Simulation summary

Crystal; Space group; System; Method; Remark; Result; experimental value
NbRh5V4; P4/mmm, No. 123; -; optPBE-vdW; doubtful: it includes the strain energy of another functional's geometry; formation energy -0.37 eV per atom; -
D019 InTi3; -; -; HSE06; doubtful: it includes the strain energy of another functional's geometry; formation energy -0.14 eV per atom; -
SnO2 (stannic oxide); Fd-3m, No. 227; +4.5% [110]/[001] shear strain; PBEsol; -; CBM effective mass 0.32 m_e; unstrained SnO2 (P42/mnm): electron mass 0.3 m_e (density-of-states)
Ag3LaZr2; P4/mmm; -; PBEsol; -; formation energy -0.07 eV per atom; -
Mg4Se5Zn; R-3m, No. 166; -; r2SCAN; -; CBM effective mass 0.30 m_e; -
Cs2TeO3 (caesium tellurite); P321, No. 150; -; PET-OMAD-S (machine-learned potential); -; "elastic modulus C11 29.87 GPa; elastic modulus C12 22.11 GPa; elastic modulus C13 10.10 GPa; elastic modulus C33 26.22 GPa; elastic modulus C44 -2.62 GPa"; -
Cu11Ru; C2/m, No. 12; -; PBEsol; -; lowest q = 0 optical phonon frequency ν_opt (minus sign if imaginary) 106.3 cm^-1; -
Cd2S3SeZn2; Pmm2, No. 25; -; CAM-B3LYP; -; computed electronic band gap 4.92 eV; -
SSeW; P-6m2, No. 187; under biaxial strain of +0.5% in the (0001) plane; GFN1-xTB (tight binding); doubtful: it relaxed to a cell whose proportions differ from the given one's by over 8%; "hole eff. mass (directional harmonic avg.) 1.153 m_e; strain energy E_s 0.606 meV per atom; average in-plane stress (tensile positive) 1.077 GPa"; -
Pd4NiCuGa2; P4/mmm; -; r2SCAN; -; D(E) averaged from about 0.2 eV below to about 0.2 eV above E_F 0.425 states/eV per atom; -
AsSeTa; P4/nmm, No. 129; -; r2SCAN; -; volume 18.7 Å³/atom; -
Ta11W; Cmmm; +4.5% biaxial strain in the (001) plane; PET-OMAD-S (machine-learned potential); -; volume 18.0 Å³/atom; -
VTe; Cmcm; -1.2% uniaxial strain along [100]; PBEsol; -; magnetization M 0.00 μB per atom; -
CaMgO10W4; Amm2, No. 38; -; HSE06; -; computed electronic band gap 0.00 eV; -
Ag7Zn3; C2/m; -; PET-OMat-S (machine-learned potential); without LO-TO splitting; highest phonon wavenumber at q = 0 (without LO–TO splitting) 172 cm^-1; -
CdSSeZn; P63mc, No. 186; under biaxial strain of -1% in the (10-10) plane; HSE06; -; "lattice parameter c 13.26 Å; density 4.991 g/cm^3; average nearest-neighbor distance 2.416 Å; shortest center-to-vertex distance in the Cd coordination polyhedron 2.523 Å; maximum distance from Cd to its first-shell neighbors 2.640 Å; strain component in the direction normal to (10-10) 0.954 %"; -
NiTeO; P4/nmm; -; PBEsol+DMFT; -; computed electronic band gap 0.00 eV; -
Gd2Sc2O; P4/mmm; at 8 GPa; LDA; -; magnetization M 2.80 μB per atom; -
MnNi2As; P4/mmm; -2.4% biaxial strain in the (001) plane; PBEsol; -; volume 11.3 Å³/atom; -
Ba4AgAu2Bi; R-3m; -; r2SCAN; -; volume 35.5 Å³/atom; -
cubic silver tantalate; -; -; PBEsol; -; K_0 223 GPa; -
MnSeO4; Cmcm; -0.75% biaxial strain in the (001) plane; PBEsol; -; volume 13.0 Å³/atom; unstrained MnSeO4 (Pnma): volume 13.39 Å³/atom (diffraction)
CrRaS2; P4/nmm, No. 129; (100)-layered antiferromagnetic order; r2SCAN; -; magnetization M 0.00 μB per atom; -
TaNi2P2; P-3m1; -; SevenNet-l3i5 (machine-learned potential); -; K_0 178 GPa; -